alpha-K2Bi8Se13, Sb_Bi center (site 2 of 4), 1 of 16 replaced by hybrid DFT (HSE06) → length of lattice vector a 4.180 Å, unit cell dimension b 12.31 Å, lattice constant c 13.90 Å, doped-site bond distance d_avg, averaged over the 6 nearest neighbours 2.918 Å, change in average atomic volume -0.089 %
hexagonal KLiSO4 [P63, no. 173], Cl_O center (2-fold site), 1 of 24 replaced by HSE03 → computed widest band gap in the vicinity of the Fermi level 2.754 eV, computed energy gap between occupied and unoccupied states 2.221 eV, total spin moment ms of the cell 1 μ_B, largest local magnetic moment (spin contribution) 0.163 μ_B
Zr6CuAs2 [P-62m] by DFT-PBEsol → heat of formation -0.71 eV/atom
tetragonal ZrFe4Si2 [P42/mnm, no. 136], (001) slab, 5.5 Å thick film by hybrid DFT (HSE06) → work function φ 4.50 eV
CaYZn4 [Immm], (100) surface, 8.8 Å film by DFT (LDA) (remark: doubtful: it includes the strain energy of another functional's geometry) → E_surf 1.27 J m-2
rhombohedral GaS [R-3m, no. 166], vanadium-for-sulfur substitution, with 7.14% vanadium by HSE06+D3(BJ) (remark: doubtful) → computed widest band gap in the vicinity of the Fermi level 0.936 eV; vs measured: GaS (3-layer polytype, R-3m): band gap = 2.55 eV (film, room-temperature photoluminescence)
monoclinic Zr3Ta2Ti3Si8 [Pm, no. 6], v_Zr^{0} center (site 2 of 3), 32-atom cell, chemical potentials of the pure elements by DFT (r2SCAN) → defect formation energy 3.28 eV
rhombohedral NaLuO2 [R-3m, no. 166], (10-10) slab, 3.8 Å thick film by DFT (r2SCAN) → nearest-neighbor distance averaged over all atoms 2.162 Å, film thickness measured between the outermost atomic centers 3.919 Å, shortest interatomic contact 2.054 Å
orthorhombic ZrUS2Se2 [Pmn21, no. 31] by DFT (r2SCAN) → mean atomic volume 20.8 Å³/atom
SrCuSF [P4/nmm], (100) surface, 5.8 Å film by DFT (r2SCAN) → E_surf 0.76 J m-2
B2 CoAl by optB88-vdW → density of states within about 0.4 eV of the Fermi energy 0.475 states/eV per atom
monoclinic NiGeP3 [Cc, no. 9], B_i^{0} center, 30-atom cell, chemical potentials of the pure elements by DFT (r2SCAN) → defect formation energy 2.20 eV
orthorhombic MoCr [Cmmm, no. 65] by DFT-PBEsol → length of lattice vector a 3.006 Å, unit cell dimension b 4.270 Å, lattice constant c 4.172 Å, density 9.174 g/cm3, nearest-neighbor distance averaged over all atoms 2.571 Å, shortest interatomic contact 2.571 Å
beta-GaSe [P63/mmc], Bi substituting for Se, 1 in 16 by HSE06+D3(BJ) → computed energy gap between occupied and unoccupied states 0.000 eV
hexagonal Ca6PdBi2 [P-62m, no. 189] by DFT (LDA) (remark: doubtful: it includes the strain energy of another functional's geometry) → heat of formation -0.69 eV/atom
orthorhombic CoCuInSb [Pmn21, no. 31] by DFT (r2SCAN) → Debye temperature from elastic constants 301.8 K
monoclinic SnSi11 [Pm, no. 6], B_Si center (site 6 of 11), 1 of 22 replaced by hybrid DFT (HSE06) → computed widest band gap in the vicinity of the Fermi level 0.395 eV, computed energy gap between occupied and unoccupied states 0.000 eV
TiCr2Pt9 [P4/mmm], Mn substituting for Cr, 1 in 8 by DFT (r2SCAN) → density of states within about 0.4 eV of the Fermi energy 0.829 states/eV per atom, spin polarization P close to the Fermi level 42.43 %, total spin moment ms of the cell 25.74 μ_B, largest local magnetic moment (spin contribution) 4.204 μ_B
trigonal In6N5As [P3m1, no. 156], v_N^{0} center (site 2 of 5), 36-atom cell, chemical potentials of the pure elements by DFT (r2SCAN) → defect formation energy 2.06 eV
monoclinic ZnSb2 [P21/c, no. 14] by DFT (LDA) → computed energy gap 0.23 eV
trigonal B3P2As [P3m1, no. 156], v_P^{0} center (site 1 of 2), supercell size: 24 atoms by PBEsol+D3(BJ) (remark: doubtful: the cell, or its vacuum, may be too small for this result) → total spin moment ms of the cell 1 μ_B, largest local magnetic moment (spin contribution) 0.271 μ_B
Al2BAs3 [Imm2], neutral As vacancy (next to 1 B), 30-atom cell, from the pure elements by DFT-PBEsol → defect formation energy 3.07 eV
orthorhombic HfTa2C2 [Immm, no. 71] by hybrid DFT (HSE06) (remark: doubtful: it includes the strain energy of another functional's geometry) → heat of formation -0.82 eV/atom
tetragonal TiNbSe [P4/nmm, no. 129], two-dimensional crystal, 1-layer by HSE12+SOC → computed energy gap 0.00 eV
La2Ni4GaSi3 [P-4m2], neutral La-on-Ni antisite (site 3 of 3), 30-atom cell, from the pure elements by DFT-PBEsol → defect formation energy 2.78 eV
Hf2PtS3Se3 [Cm], sheet, 1 layer by r2SCAN+rVV10 → direction-averaged hole mass mh (harmonic mean) 0.287 m_0
trigonal RbCrVCl6 [P312, no. 149] by DFT-PBEsol (remark: without LO-TO splitting) → highest Γ-point phonon frequency 305 1/cm
PdAu [Pmma], (100) surface, 7.0 Å film by MS1 (remark: doubtful: it includes the strain energy of another functional's geometry) → E_surf 1.15 J m-2
Ag2SnFCl5 [I4mm] by DFT-PBEsol (remark: doubtful) → direction-averaged hole mass mh (harmonic mean) 0.531 m_0
Cs2AgAuCl2Br4 [I4/mmm], Se substituting for Cl, 1 in 8 by r2SCAN+D4 (remark: doubtful) → substitutional energy 2.63 eV
MnCo2Ga8 [Cmmm], (110) surface, 19.2 Å film by hybrid DFT (HSE06) (remark: doubtful: it includes the strain energy of another functional's geometry) → E_surf 1.10 J m-2
hexagonal Y6MnSn2 [P-62m, no. 189], (10-10) slab, 14.0 Å thick film by optB88-vdW → work function φ 2.64 eV